Compound  Symmetry  System  Method  Remark  Result  observed
ZrZnAg  P4/nmm  -  HSE06  -  cell volume per atom 18.5 Å3/atom  -
barium triselenide (BaSe3)  #113  -  PET-OMat-S+D3(BJ) (machine-learned potential)  -  cell volume per atom 28.0 Å3/atom  volume 28.15 Å³/atom (diffraction)
NiSi2P3  #44  -  MACE-MPA-0 (machine-learned potential)  -  cell volume per atom 17.2 Å3/atom  -
ordered In0.6Ga0.2Al0.2N  #160  +3% biaxial strain in the (10-10) plane  evGW0@r2SCAN  -  calculated band-gap energy 0.55 eV  -
ZnIrBa2N  #123  -  PBEsol  -  cell length a 5.699 Å; c lattice constant 3.754 Å; theoretical density 7.440 g/cm³; average nearest-neighbor distance 2.573 Å  -
ordered Hf0.25Ti0.75Zn  #139  -  SCAN  -  electronic density of states near the Fermi level (within about 0.2 eV) 0.891 states/eV per atom  -
PtNi3Ba8  #166  -  HISS  -  calculated band-gap energy 0.00 eV  -
Ni3InSn2  P6/mmm  -  PET-OMat-S (machine-learned potential)  -  C44 51.39 GPa; Voigt-Reuss-Hill Poisson ratio ν_VRH 0.309; polycrystalline longitudinal sound velocity 4.639 km s⁻¹; polycrystalline shear wave velocity 2.440 km s⁻¹; elastic Debye temperature θD 312.8 K  -
In2Ga2P3Bi  #35  -  PBEsol  -  G_VRH 30.66 GPa; Hill Young's modulus EH 78.77 GPa; Voigt-Reuss-Hill Poisson ratio ν_VRH 0.285; polycrystalline longitudinal sound velocity 4.301 km s⁻¹; polycrystalline shear wave velocity 2.360 km s⁻¹; elastic Debye temperature θD 266.8 K  -
SnIn2AgAu2  #115  -  PBEsol  -  ρ(300 K) 14.4 uOhm cm  -
ordered BaSe0.5Te0.5  #123  -  PBEsol  -  cell volume per atom 38.6 Å3/atom  -
TiIrRhIn  I-4m2  -  r2SCAN  -  ρ(300 K) 14.4 uOhm cm  -
CsCl-type PdMn  -  -2% biaxial strain in the (110) plane  HISS  not the ground state  calculated band-gap energy 0.00 eV  unstrained PdMn (P4/mmm): band gap 0 eV (metallic, no gap)
ZnPdF6  #148  -  PBEsol  -  lowest zone-center optical phonon frequency (negative if imaginary) 132.2 cm^-1; direction-averaged lattice contribution to the thermal conductivity at 300 K 6.056 W/(m K); lattice thermal conductivity κ⊥ (normal to c) at 300 K 5.251 W/(m K); c-axis κ_lat at 300 K 7.666 W/(m K); κl,avg (300 K, no isotope scattering) 6.090 W/(m K)  -
WVP2  #44  -  r2SCAN  -  electronic density of states near the Fermi level (within about 0.2 eV) 0.482 states/eV per atom; average electron speed at the Fermi level 4.090 10⁵ m/s; direction-averaged Drude plasma frequency 4.139 eV; (ρλ)_avg over directions 13.12 10⁻¹⁶ Ω m²  -
Zr2N  #136  -  r2SCAN  -  cell volume per atom 16.1 Å3/atom  -